Calculated properties

| Formula | Symmetry | Case | Functional | Result | lab value |
|---|---|---|---|---|---|
| Heusler NbCo2Al | - | - | SCAN | electronic DOS in a window of about ±0.4 eV centered on the Fermi energy 0.243 states/eV per atom; spin polarization near E_F 87.39 %; maximum atom-resolved spin moment 1.175 μ_B | ordered moment 0.67 μB (for Co) |
| tetragonal MoWV8 | P4/m, no. 83 | 1:1 superlattice | r2SCAN | electronic DOS in a window of about ±0.4 eV centered on the Fermi energy 1.305 states/eV per atom | - |
| orthorhombic MoNi | Pmma, no. 51 | - | HSE06 | electronic DOS in a window of about ±0.4 eV centered on the Fermi energy 0.570 states/eV per atom | - |
| orthorhombic La2Ni4InPb | Pmm2, no. 25 | 1:1 superlattice | vdW-DF3-opt1 | electronic DOS in a window of about ±0.4 eV centered on the Fermi energy 0.718 states/eV per atom | - |
| B2 RuAl | - | - | rSCAN | electronic DOS in a window of about ±0.4 eV centered on the Fermi energy 0.743 states/eV per atom | - |
| monoclinic HfZrTeSe | Pm, no. 6 | 1:1 superlattice | vdW-DF-cx | electronic DOS in a window of about ±0.4 eV centered on the Fermi energy 0.397 states/eV per atom | - |
| Ti3Al | Pmmn | - | rSCAN | electronic DOS in a window of about ±0.4 eV centered on the Fermi energy 0.943 states/eV per atom | - |
| tetragonal NiSiGe | P4/nmm, no. 129 | 1:1 superlattice | LDA | electronic DOS in a window of about ±0.4 eV centered on the Fermi energy 0.320 states/eV per atom | - |
| tetragonal Th2CuAgP2O2 | P-4m2, no. 115 | - | r2SCAN | electronic DOS in a window of about ±0.4 eV centered on the Fermi energy 0.030 states/eV per atom | - |
| tetragonal FeMoCoPt | P4/nmm, no. 129 | 1:1 superlattice | PBEsol+SOC | electronic DOS in a window of about ±0.4 eV centered on the Fermi energy 0.957 states/eV per atom; maximum atom-resolved spin moment 2.610 μ_B; max. abs. orbital moment on a single atom 0.056 μ_B | - |
| rhombohedral CaPdAlSi | R3m, no. 160 | - | vdW-DF3-opt1 | electronic DOS in a window of about ±0.4 eV centered on the Fermi energy 0.453 states/eV per atom | - |
| monoclinic Ti2PdIrSiGe | P21, no. 4 | 2:2 superlattice | PBEsol | electronic DOS in a window of about ±0.4 eV centered on the Fermi energy 0.609 states/eV per atom | - |
| tetragonal NbRu2Al | P4/mmm, no. 123 | - | revTPSS | electronic DOS in a window of about ±0.4 eV centered on the Fermi energy 0.216 states/eV per atom | - |
| A15 V3Pd | Pm-3n | - | PBEsol | electronic DOS in a window of about ±0.4 eV centered on the Fermi energy 1.351 states/eV per atom | - |
| tetragonal LaZr2Pd2 | I4/mmm, no. 139 | - | MVS | electronic DOS in a window of about ±0.4 eV centered on the Fermi energy 0.817 states/eV per atom | - |
| monoclinic ZnHgAs2P2 | C2, no. 5 | 1:1 superlattice | vdW-DF3-opt2 | electronic DOS in a window of about ±0.4 eV centered on the Fermi energy 0.100 states/eV per atom | - |
| monoclinic MoWSiGe3 | Cm, no. 8 | 2:2 superlattice | PBEsol | electronic DOS in a window of about ±0.4 eV centered on the Fermi energy 0.221 states/eV per atom; Voigt–Reuss–Hill shear modulus 159.4 GPa; aggregate Young's modulus Y (VRH) 375.9 GPa; Hill-averaged Poisson ratio 0.179; longitudinal wave velocity of the polycrystalline aggregate 6.370 km s⁻¹; aggregate shear-wave velocity V_S 3.982 km s⁻¹ | - |
| tetragonal Ta2Pd | I4/mcm, no. 140 | - | r2SCAN | electronic DOS in a window of about ±0.4 eV centered on the Fermi energy 0.803 states/eV per atom | - |
| tetragonal ZrGaSn2 | I4/mmm, no. 139 | - | rSCAN | electronic DOS in a window of about ±0.4 eV centered on the Fermi energy 0.613 states/eV per atom | - |
| Ti2Ni2SiGe | P21/m | 2 + 2 superlattice | LDA | electronic DOS in a window of about ±0.4 eV centered on the Fermi energy 0.562 states/eV per atom | - |
| Sc4FeCo | I422 | - | rVV10 | electronic DOS in a window of about ±0.4 eV centered on the Fermi energy 1.180 states/eV per atom | - |
| Zr4RuRh3 | Amm2 | - | r2SCAN | electronic DOS in a window of about ±0.4 eV centered on the Fermi energy 0.455 states/eV per atom | - |
| tetragonal TaTiSi | P4/mbm, no. 127 | 1:1 superlattice | rMS-RPBEl | electronic DOS in a window of about ±0.4 eV centered on the Fermi energy 0.602 states/eV per atom | - |
| SmInTe2 | R-3m | - | PBEsol | electronic DOS in a window of about ±0.4 eV centered on the Fermi energy 2.284 states/eV per atom; spin polarization near E_F 81.95 %; maximum atom-resolved spin moment 5.394 μ_B | - |
| hexagonal Mn | P6/mmm, no. 191 | - | r2SCAN | electronic DOS in a window of about ±0.4 eV centered on the Fermi energy 1.113 states/eV per atom | - |
| tetragonal YIrAs | I41md, no. 109 | - | SCAN | electronic DOS in a window of about ±0.4 eV centered on the Fermi energy 0.484 states/eV per atom | - |
| orthorhombic Cu4Ge2Se3S3 | Pmm2, no. 25 | 2:2 superlattice | PBEsol | electronic DOS in a window of about ±0.4 eV centered on the Fermi energy 0.172 states/eV per atom | - |
| ZrTaC2 | R-3m | 1 + 1 superlattice | HSE06 | electronic DOS in a window of about ±0.4 eV centered on the Fermi energy 0.226 states/eV per atom; Voigt–Reuss–Hill shear modulus 218.5 GPa; aggregate Young's modulus Y (VRH) 525.3 GPa; Hill-averaged Poisson ratio 0.202; longitudinal wave velocity of the polycrystalline aggregate 7.509 km s⁻¹; aggregate shear-wave velocity V_S 4.588 km s⁻¹ | - |
| monoclinic HfNbSi2C4 | Pm, no. 6 | 2:2 superlattice | WC | electronic DOS in a window of about ±0.4 eV centered on the Fermi energy 0.279 states/eV per atom | - |
| orthorhombic BaSrFe2Co2P4 | C222, no. 21 | 1:1 superlattice | LDA | electronic DOS in a window of about ±0.4 eV centered on the Fermi energy 0.537 states/eV per atom | - |
| tetragonal La4MgAgPb2 | P4/mmm, no. 123 | 1:1 superlattice | OFR2 | electronic DOS in a window of about ±0.4 eV centered on the Fermi energy 0.878 states/eV per atom | - |
| hexagonal NpAlGa | P6/mmm, no. 191 | 1:1 superlattice | HSE12s | electronic DOS in a window of about ±0.4 eV centered on the Fermi energy 0.453 states/eV per atom; spin polarization near E_F 10.32 %; maximum atom-resolved spin moment 3.812 μ_B | - |